formula & symmetry & case & functional & remark & result & experiment \\
\hline
triclinic GeSc$_2$Se$_2$Te$_2$ & P1 & - & PET-OMAD-S (machine-learned potential) & - & enthalpy of formation -0.97 eV/atom & - \\
hexagonal MoP & P6$_3$/mmc & initialized in the NiAs-type phase & PBE & - & DOS near E$_F$ (about ±0.2 eV) 0.443 states/eV per atom; mean Fermi speed 5.732 10⁵ m/s; energy per atom referenced to the WC-type structure 54.92 meV per atom & - \\
trigonal Si$_2$GeSn & P3m1 & - & PBE & - & frequency of the lowest Γ-point optical mode (negative values denote imaginary frequencies) 57.77 1/cm & - \\
tetragonal Ga$_5$Te$_3$S$_2$ & I4/mmm & external pressure of 2 GPa & LDA & - & DOS near E$_F$ (about ±0.2 eV) 0.334 states/eV per atom & - \\
tetragonal Ba$_2$ZrPbO$_6$ & P4/mmm & - & PBEsol & - & enthalpy of formation -2.59 eV/atom & - \\
Ge2ZrNbO6 & P4/mmm & - & SevenNet-l3i5 (machine-learned potential) & without LO-TO splitting & highest optical phonon frequency at Γ 742 1/cm & - \\
cubic LaCoO$_3$ & Pm$\bar{3}$m & external pressure of 5 GPa & WC & doubtful & net magnetic moment μ 0.31 μB/atom & LaCoO3 (phase not stated): saturation moment per atom 0.12 μB (10 K, tensile-strained epitaxial film on LSAT(110), magnetization curve) \\
trigonal Hg$_4$Zn$_4$S$_7$Se & P3m1 & - & Stillinger-Weber (force field) & - & frequency of the lowest Γ-point optical mode (negative values denote imaginary frequencies) 23.10 1/cm & - \\
orthorhombic PtSn$_4$ & Ccce & +3% axial strain along [001] at fixed cross-section & PET-MAD-S 1.6 (machine-learned potential) & - & E(ε) − E(0) 6.224 meV per atom; applied uniaxial stress (σ > 0 for tension) 2.727 GPa & - \\
rhombohedral GeBiSbS$_4$ & R3m & (0001) biaxial strain, ε = +2% & rev-vdW-DF2 & doubtful: the gap is so narrow that the bands may be inverted & CBM effective mass 0.77 mₑ & - \\
cubic HfRu & Pm$\bar{3}$m & lattice parameters set to HfCo values & r2SCAN & - & bulk modulus B$_0$ 270 GPa & - \\
HfZr3Se8 & P-4m2 & - & SevenNet-0 (machine-learned potential) & - & average volume per atom 23.8 A^3/atom & - \\
tetragonal BaZrO$_3$ & I4/m & - & r2SCAN & - & CBM effective mass 1.80 mₑ & - \\
layered Li$_2$MnO$_3$ & C2/m & - & HSE06 & - & calculated band gap E$_g$ 4.21 eV & band gap 2.17 eV (powder, diffuse reflectance) \\
monoclinic Cu$_6$Sn$_5$ & C2/c & (001) biaxial strain, ε = -1.5% & LDA & - & DOS near E$_F$ (about ±0.4 eV) 0.311 states/eV per atom; E(ε) − E(0) 4.634 meV per atom; half-trace of the in-plane stress tensor (compression negative) -2.882 GPa & - \\
vacancy-ordered double perovskite Cs$_2$SnCl$_6$ & - & - & r2SCAN+D3(BJ) & - & average volume per atom 30.5 A^3/atom & volume 30.77 Å³/atom (diffraction) \\
hexagonal NbWSe$_4$ & P$\bar{6}$m2 & (0001) biaxial strain, ε = +1.2% & LDA & - & DOS near E$_F$ (about ±0.2 eV) 0.474 states/eV per atom & - \\
tetragonal CuZn$_2$GaS$_4$ & I$\bar{4}$2m & under uniaxial strain of +1.5% in the [001] direction & LDA & - & average volume per atom 18.3 A^3/atom & unstrained CuZn2GaS4 (I-42m): volume 19.03 Å³/atom (299 K, diffraction) \\
WSSe & - & 2D slab & PBE & - & mean in-plane stiffness (2D Young's modulus) 127.2 N/m & - \\
zircon-type TmVO$_4$ & - & under uniaxial strain of -1% in the [110] direction & PBE & - & lattice parameter a 7.145 angstrom; length of lattice vector c 6.294 angstrom; D$_{calc}$ 5.869 g/cc; avg. NN distance r$_{NN}$ 1.818 angstrom; smallest first-neighbour distance of oxygen 1.722 angstrom; maximum distance from O to its first-shell neighbors 1.722 angstrom & unstrained TmVO4 (I41/amd): a = 7.071, c = 6.261 Å \\
CuMnO2 & P-1 & at 1.5 GPa & r2SCANh & - & calculated band gap E$_g$ 1.70 eV & - \\
RuFe3Sn4 & R3 & - & PBEsol & - & DOS near E$_F$ (about ±0.2 eV) 0.954 states/eV per atom; spin polarization ratio near the Fermi energy -67.52 %; maximum atom-resolved spin moment 1.635 μ_B & - \\
marcasite-type RuP2 & Pnnm & +3% biaxial strain in the (100) plane, other dimensions held & PBEsol & - & avg. NN distance r$_{NN}$ 2.316 angstrom; smallest first-neighbour distance of ruthenium 2.394 angstrom; maximum distance from Ru to its first-shell neighbors 2.395 angstrom & - \\
tetragonal TaVO$_5$ & I4mm & - & r2SCAN & doubtful: it includes the strain energy of another functional's geometry & enthalpy of formation -2.57 eV/atom & - \\
rhombohedral BaTiO$_3$ & - & +1.6% axial strain along [0001] at fixed cross-section & PBE & - & CBM effective mass 1.90 mₑ & unstrained BaTiO3 (P4mm): electron mass 6.5 m_e \\
GeSiO4 & P-6m2 & - & r2SCAN+D3(BJ) & - & average volume per atom 18.6 A^3/atom & - \\
GeSi2 & P-3m1 & +1.2% uniaxial strain along [1-100] & PBEsol & - & calculated minimum direct band gap 1.020 eV & - \\
tetragonal GdAu$_3$Ge & P4/nmm & - & PBE+U & - & net magnetic moment μ 0.00 μB/atom & - \\
orthorhombic Sr$_2$TiPbO$_6$ & Amm2 & - & HSEsol & - & calculated minimum direct band gap 2.725 eV & - \\
monoclinic Ga$_4$ScAlN$_6$ & Cm & under uniaxial strain of -3.6% in the [001] direction & r2SCAN & - & calculated band gap E$_g$ 2.91 eV & - \\
TaNbP2 & Cm & - & PET-OMat-S (machine-learned potential) & - & bulk modulus B$_0$ 197 GPa & - \\
orthorhombic ZrNbN$_2$ & Imma & - & PBEsol & - & enthalpy of formation -1.59 eV/atom & - \\